La₃VO₅(OH)₃ (P2₁/m, no. 11) by r²SCAN+U+rVV10 (remark: the magnetic order is undecided) -> net magnetic moment μ 0.07 Bohr magnetons per atom
LaMnSbO (P4/nmm) by DFT-PBE -> net magnetic moment μ 0.00 Bohr magnetons per atom
CdCr₂Te₄ (Fd3̄m, no. 227) by r²SCANh -> net magnetic moment μ 0.86 Bohr magnetons per atom
Ce₂Ni₂Zn (Immm, no. 71) by DFT (r2SCAN) -> net magnetic moment μ 0.00 Bohr magnetons per atom
Na₂Au₃In (R3̄m, no. 166) by DFT-PBE -> net magnetic moment μ 0.00 Bohr magnetons per atom
MnICl (Pmn21) by r²SCAN+U+rVV10 -> net magnetic moment μ 0.00 Bohr magnetons per atom
BaFeTeO₆ (P312, no. 149) by r²SCAN+U (remark: the magnetic order is undecided) -> net magnetic moment μ 0.44 Bohr magnetons per atom
CsCoBr₃ (P6₃/mmc, no. 194) by r²SCAN+U+rVV10 -> net magnetic moment μ 0.00 Bohr magnetons per atom
Ca₆MoTeO₁₂ (R3̄, no. 148) by DFT (r2SCAN) -> net magnetic moment μ 0.00 Bohr magnetons per atom
V₃W₂Os₃ (P4̄m2, no. 115) by DFT (r2SCAN) -> net magnetic moment μ 0.00 Bohr magnetons per atom
Li₂V(PO₄)F₂ (Pc, no. 7) by r²SCAN+U (remark: the magnetic order is undecided) -> net magnetic moment μ 0.20 Bohr magnetons per atom
Ca₉Ag (Cmcm, no. 63) by DFT-PBE -> net magnetic moment μ 0.00 Bohr magnetons per atom
CsMgFeSeS₂ (Cmcm, no. 63) by r²SCAN+rVV10 -> net magnetic moment μ 0.00 Bohr magnetons per atom
TiMn₂ (R3̄m, no. 166) by DFT (r2SCAN) -> net magnetic moment μ 0.61 Bohr magnetons per atom
YMnAs (P4/nmm, no. 129) by DFT (r2SCAN) -> net magnetic moment μ 1.10 Bohr magnetons per atom
samarium nitride (P6₃mc, no. 186) by DFT-PBE (remark: 4f moments left out) -> net magnetic moment μ 0.00 Bohr magnetons per atom [observed: SmN (Fm-3m): net moment 0.0175 μB/atom (roughly, with spin and orbital parts nearly cancelling)]
Cs2PbSn (Pmmn) by r²SCAN+rVV10 -> net magnetic moment μ 0.00 Bohr magnetons per atom
Ag₂BiTeI₃ (Pm, no. 6) by r²SCAN+D4 -> net magnetic moment μ 0.00 Bohr magnetons per atom
Cs2HfF6 (C2/c) by DFT (r2SCAN) -> net magnetic moment μ 0.00 Bohr magnetons per atom
LiCuI₂ (P3m1, no. 156) by r²SCAN+rVV10 -> net magnetic moment μ 0.00 Bohr magnetons per atom
LiLa (P6̄m2, no. 187) by DFT-PBE -> net magnetic moment μ 0.00 Bohr magnetons per atom
Pb₂FeO₃Cl (P2/m, no. 10) by PBE+U -> net magnetic moment μ 0.00 Bohr magnetons per atom
FeRu(BO₃)₂ (P1̄, no. 2) by r²SCAN+U -> net magnetic moment μ 0.00 Bohr magnetons per atom
CsAg₃S₂ (C2/m, no. 12) by DFT-PBE -> net magnetic moment μ 0.00 Bohr magnetons per atom